Simulation summary

PET-OMAD-S (machine-learned potential) predicts that barium titanium trisulfide (BaTiS3) (C2/m) has a ΔE_f of -1.74 eV atom⁻¹.
DFT-PBEsol predicts that Mg3HgTe4 (P-43m) (at 2 GPa) has a lowest zone-centre optic mode frequency (negative when imaginary) of 21.60 1/cm.
DFT-PBEsol gives Ca2Li2HfSe5 (C2/m) a direction-averaged hole mass m_h (harmonic mean) of 0.390 m_0, a G_H of 26.83 GPa, a Young's modulus E in the Hill approximation of 68.04 GPa, a largest normal-mode wavenumber at the simulation cell's Brillouin-zone center of 426.8 1/cm, a Poisson's ratio (Voigt–Reuss–Hill average) of 0.268 and a longitudinal sound speed in the polycrystalline material of 4.094 km s⁻¹.
r²SCAN+rVV10 predicts that Hf2InC (R-3m) has a volume per atom of 17.4 A^3/atom.
hybrid DFT (HSE06) predicts that Cu3VS3Se (R3m) (+0.75% uniaxial strain along [11-20]) has a calculated band gap of 1.93 eV.
SevenNet-l3i5 (machine-learned potential) predicts that CsSrIrH6 (F-43m) has a ΔE_f of -0.42 eV atom⁻¹.
r²SCAN+SOC gives Ba4P2O (Cmce) (-1% biaxial strain in the (001) plane) a volume per atom of 31.6 A^3/atom.
DFT (r2SCAN) gives L12 VIr3 (+3% uniaxial strain along [001]) an electronic DOS in a window of about ±0.2 eV centered on the Fermi energy of 0.510 states/eV per atom, a ⟨v_F⟩ of 5.052 10⁵ m/s and a longitudinal stress in uniaxial tension (+) or compression (−) of 12.54 GPa.
hybrid DFT (HSE06) predicts that cubic zinc dioxide (+3% biaxial strain in the (001) plane, other dimensions held) (remark: without LO-TO splitting) has a highest Γ-point phonon frequency of 942 1/cm.
HISS gives Ba2Y2LiAg3 (I4mm) (-1% uniaxial strain along [001]) a volume per atom of 29.7 A^3/atom.
DFT (r2SCAN) gives Tl3VSeS3 (R3m) a volumetric mass density of 6.215 g/cm3, an average nearest-neighbor distance ⟨d_NN⟩ of 2.515 Å, a unit cell dimension a of 10.68 Å, a cell length c of 6.806 Å, an average nearest-neighbor distance for sulfur atoms of 2.148 Å and an average nearest-neighbor distance for selenium atoms of 2.301 Å.
r²SCAN+SOC predicts that Au2SiSb (R-3m) (remark: doubtful: it includes the strain energy of another functional's geometry) has a ΔE_f of 0.08 eV atom⁻¹.
r²SCAN+D3(BJ)-ATM gives RuCuGaAl (F-43m) (on the lattice of RuPdGaAl) an electronic DOS in a window of about ±0.2 eV centered on the Fermi energy of 0.426 states/eV per atom and a ⟨v_F⟩ of 6.692 10⁵ m/s.
DFT (LDA) gives RbLiMg3O4 (Cm) (remark: doubtful) a direction-averaged hole mass m_h (harmonic mean) of 1.490 m_0.
DFT (r2SCAN) predicts that MnCo2Pb (Fm-3m) has a lowest zone-centre optic mode frequency (negative when imaginary) of 176.4 1/cm.
HISS predicts that silver orthoarsenate (Ag3AsO4) (P-43n) has a calculated band gap of 2.23 eV. Measurements on Ag3AsO4 (P-43n) find a band gap of 1.6 eV (powder).
OFR2 gives IrPt2Cu (Pmmm) an electronic DOS in a window of about ±0.2 eV centered on the Fermi energy of 1.102 states/eV per atom and a ⟨v_F⟩ of 2.852 10⁵ m/s.
DFT-PBEsol predicts that B2 VRu (Pm-3m) (+2% biaxial strain in the (110) plane) has a volume per atom of 13.4 A^3/atom. In experiments on unstrained VRu (Pm-3m), the volume is 13.37 Å³/atom (diffraction).
DFT-PBEsol predicts that Pb2SeTe (Pmm2) (+2.4% uniaxial strain along [010]) (remark: without LO-TO splitting) has a highest Γ-point phonon frequency of 84 1/cm.
TM gives Sr4Ti3O10 (I4/mmm) (+0.5% biaxial strain in the (001) plane) an elastic strain energy of 0.531 meV per atom and an avg. in-plane stress (+ = tension) of 1.641 GPa.
DFT (r2SCAN) predicts that Ti2AgGa (Fm-3m) has a volumetric mass density of 6.917 g/cm3, an average nearest-neighbor distance ⟨d_NN⟩ of 2.772 Å, a unit cell dimension a of 6.403 Å and an average distance from the Ti site to its 8 nearest neighbors of 2.772 Å.
DFT-PBEsol gives NaGaSe2 (I-42d) (remark: without LO-TO splitting) a highest Γ-point phonon frequency of 254 1/cm.
DFT (r2SCAN) gives Cd3Zn2Sn (P4/mmm) a unit cell dimension a of 3.067 Å, a cell length c of 13.01 Å, a volumetric mass density of 7.965 g/cm3, an average nearest-neighbor distance ⟨d_NN⟩ of 2.940 Å and an average distance between Cd and its 8 nearest neighbours of 2.970 Å.
DFT-PBEsol predicts that K2TlTaSe4 (I-42m) has a ΔE_f of -0.89 eV atom⁻¹.